Crystal; Space group; System; Theory; Remark; Result; observed
LaCo2B2; I4/mmm; +3% uniaxial strain along [001], other dimensions held; LAK; -; density of electronic states g(E) within roughly 0.2 eV on either side of the Fermi level 0.431 states/eV per atom; -
Ca5In; C2/m; -; HSEsol; doubtful; density of electronic states g(E) within roughly 0.2 eV on either side of the Fermi level 0.607 states/eV per atom; -
Sc4SnSiS2; I-4m2; -; PBEsol+U+SOC; -; density of electronic states g(E) within roughly 0.2 eV on either side of the Fermi level 0.260 states/eV per atom; -
CuMoTi2; Fm-3m, #225; -; LAK; -; "density of electronic states g(E) within roughly 0.2 eV on either side of the Fermi level 0.770 states/eV per atom; mean Fermi speed 3.602 10⁵ m/s"; -
Al3PtRu2; P4/mmm, #123; at 5 GPa; WC; -; density of electronic states g(E) within roughly 0.2 eV on either side of the Fermi level 0.471 states/eV per atom; -
CaCoNiGe2; I-4m2; -2% biaxial strain in the (001) plane; HSE06; -; "density of electronic states g(E) within roughly 0.2 eV on either side of the Fermi level 0.370 states/eV per atom; spin polarization around the Fermi energy 9.90 %; max. atomic spin moment ms 1.556 μ_B"; -
GeMn3; Pm-3m, #221; spins up-up-down; HSE06; -; "density of electronic states g(E) within roughly 0.2 eV on either side of the Fermi level 0.328 states/eV per atom; spin polarization around the Fermi energy 12.23 %; max. atomic spin moment ms 3.941 μ_B"; GeMn3 (P63/mmc): ordered moment = 2.2 μB (for Mn, give or take 0.1, at 10 K, by polarised neutron diffraction, on a single crystal)
ScHf5N4; C2/m; -; TM; -; density of electronic states g(E) within roughly 0.2 eV on either side of the Fermi level 0.418 states/eV per atom; -
B19 MoRh; Pmma, #51; +2.4% uniaxial strain along [100]; LAK; -; "density of electronic states g(E) within roughly 0.2 eV on either side of the Fermi level 0.767 states/eV per atom; mean Fermi speed 5.396 10⁵ m/s"; -
1T-NbSe2; -; -; rVV10; -; "density of electronic states g(E) within roughly 0.2 eV on either side of the Fermi level 0.643 states/eV per atom; mean Fermi speed 4.314 10⁵ m/s"; -
Mn3Al2Ge; Cmmm; -; HSEsol; -; "density of electronic states g(E) within roughly 0.2 eV on either side of the Fermi level 0.423 states/eV per atom; spin polarization around the Fermi energy -44.99 %; max. atomic spin moment ms 3.385 μ_B"; -
Fe5NiPt4; P4/mmm, #123; -; r2SCAN; -; "density of electronic states g(E) within roughly 0.2 eV on either side of the Fermi level 0.657 states/eV per atom; spin polarization around the Fermi energy -58.52 %; G_VRH 87.08 GPa; Young's modulus (Voigt–Reuss–Hill average) 230.2 GPa; elastic constant C11 387.2 GPa; elastic constant C12 100.6 GPa"; -
Pt2Te3; R-3m, #166; -; LDA; -; density of electronic states g(E) within roughly 0.2 eV on either side of the Fermi level 0.295 states/eV per atom; -
SeTi; P-6m2, #187; on the lattice of ZrSe; r2SCAN; -; "density of electronic states g(E) within roughly 0.2 eV on either side of the Fermi level 0.267 states/eV per atom; mean Fermi speed 2.021 10⁵ m/s; G_VRH 53.11 GPa; Young's modulus (Voigt–Reuss–Hill average) 120.1 GPa; elastic constant C11 110.9 GPa; elastic constant C12 22.33 GPa"; -
K2Pd; P6/mmm, #191; -; r2SCAN; -; "density of electronic states g(E) within roughly 0.2 eV on either side of the Fermi level 0.332 states/eV per atom; mean Fermi speed 6.744 10⁵ m/s; G_VRH 2.71 GPa; Young's modulus (Voigt–Reuss–Hill average) 7.72 GPa; elastic constant C11 26.08 GPa; elastic constant C12 24.14 GPa"; -
NbW4Mo5; P4/mmm; -1% uniaxial strain along [001]; SCAN+rVV10; doubtful; density of electronic states g(E) within roughly 0.2 eV on either side of the Fermi level 0.556 states/eV per atom; -